Cr2N (dichromium nitride) (space group P-31m) by MS2 => lattice parameter along the a axis 4.810 Å, lattice constant c 4.495 Å [experiment: a = 4.759 Å (hexagonal)]
O5S2Sm2Ti2 (space group I4/mmm), on the r2SCAN structure by r2SCANh (remark: 4f levels left out) => calculated lowest direct bandgap 1.84 eV [experiment: band gap 2.0 eV]
hauerite (manganese disulfide) by r2SCAN meta-GGA => effective isotropic shear modulus μ 39.2 GPa, aggregate Young's modulus 98.1 GPa, polycrystalline Poisson's ratio ν 0.252, C11 122 GPa, C12 38.0 GPa, C13 38.0 GPa
GaPd2Zr (space group Fm-3m) by optB88-vdW => volume 16.8 A^3/atom
Cu2O5S2Sc2Sr3 (space group I4/mmm) by r2SCANh => calculated lowest direct bandgap 3.02 eV [experiment: band gap 3.3 eV (polycrystal, 295 K, diffuse reflectance)]
orthorhombic iodine by PBE+D3 (remark: of the electrons alone, at long wavelengths) => n 3.89, refractive index anisotropy (Δn) 3.45 [experiment: refractive index 3.34 (at 1800 nm)]
cubic boron arsenide by r2SCAN+D4 => bulk elastic modulus 144 GPa [experiment: bulk modulus 142 GPa (cubic, single crystal)]
BiCdClO2 (space group P2_1/m) by DFT (PBE) => calculated band gap E_g 2.83 eV
indium(III) antimonide-I, on the r2SCAN+rVV10 structure by DD-RSH-CAM (remark: without spin–orbit coupling, which may invert its bands) => calculated band gap E_g 0.40 eV [experiment: band gap 0.17 eV (sphalerite, 300 K, direct)]
CaI2 (space group P-3m1) by revTPSS (remark: it relaxed far from the starting structure) => volume 51.8 A^3/atom
Ag2MoO4 (space group Fd-3m) by DFT-LDA (remark: the highest of several) => LO phonon frequency at Γ 846 1/cm
hcp hafnium by LAK => effective isotropic shear modulus μ 67.6 GPa, aggregate Young's modulus 169 GPa, polycrystalline Poisson's ratio ν 0.249, C11 197 GPa, C12 78.6 GPa, C13 58.1 GPa [experiment: shear modulus 54.7 GPa (298 K, ultrasonic interferometry), Young's modulus 137 GPa (A3), Poisson's ratio 0.3 (hcp), C11 181.1 GPa (single crystal, 298 K), C12 77.2 GPa (α, hcp, single crystal, 298 K, adiabatic), C13 66.1 GPa (single crystal, 298 K)]
β-cadmium diphosphide (space group P4_32_12) by PBE0 => lattice parameter along the a axis 5.318 Å, lattice constant c 19.842 Å [experiment: a = 5.29, c = 19.74 Å (tetragonal, ZnP2 type)]
wolframite-type magnesium tungsten oxide (space group P2/c) by SCAN => calculated band gap E_g 3.80 eV [experiment: band gap 4.06 eV (wolframite, monoclinic)]
TiOCl (space group Pmmn) by r2SCANh, Reuss's bound, as under hydrostatic pressure => bulk elastic modulus 14 GPa [experiment: bulk modulus 31 GPa (orthorhombic layered oxyhalide, ambient-pressure phase, 300 K, synchrotron x-ray powder diffraction)]
zircon-type neodymium vanadate by MS2 => lattice parameter along the a axis 7.343 Å, lattice constant c 6.406 Å [experiment: a = 7.329, c = 6.436 Å (zircon)]
cubic zinc telluride, on the r2SCAN+rVV10 structure by r2SCANh => calculated lowest direct bandgap 2.43 eV [experiment: band gap 2.26 eV (cubic, 300 K)]
beta-pyrochlore CsO6Os2 by HSE06, corrected for spin-orbit coupling => formation energy per atom -1.12 eV atom⁻¹
Ag2I4MoO14 (space group C2/c), on the r2SCAN structure by r2SCAN0 => calculated band gap E_g 4.14 eV
α-Hg3K2S8Sn2 by rev-vdW-DF2 => lattice parameter along the a axis 19.682 Å, lattice constant b 9.985 Å, lattice constant c 8.420 Å [experiment: a = 19.563, b = 9.853, c = 8.467 Å (single crystal, single-crystal X-ray diffraction, on the paper's own axes)]
CsMnBr3 (space group P63/mmc) by r2SCAN+U+rVV10 => effective isotropic shear modulus μ 8.48 GPa, aggregate Young's modulus 22.1 GPa, polycrystalline Poisson's ratio ν 0.302, C11 35.0 GPa, C12 11.9 GPa, C13 7.1 GPa
Mn5O12Si3 (space group Ia-3d) by vdW-DF-cx => formation energy per atom -2.09 eV atom⁻¹
argutite (germanium oxide) by HSE06 hybrid DFT => effective isotropic shear modulus μ 150 GPa, aggregate Young's modulus 376 GPa, polycrystalline Poisson's ratio ν 0.253, C11 330 GPa, C12 182 GPa, C13 184 GPa [experiment: shear modulus 150.8 GPa (rutile structure, 298 K, isotropic average), Young's modulus 378 GPa (tetragonal), Poisson's ratio 0.26 (tetragonal, isotropic average), C11 337.2 GPa (single crystal, ultrasonics), C12 188.2 GPa (rutile structure, 298 K), C13 187.4 GPa (rutile structure, 298 K)]
cubic perovskite KMnF3 (space group Pm-3m) by vdW-DF3-opt2 => Mn spin moment 4.09 Bohr magnetons [experiment: ordered moment 5 μB (perovskite, for Mn)]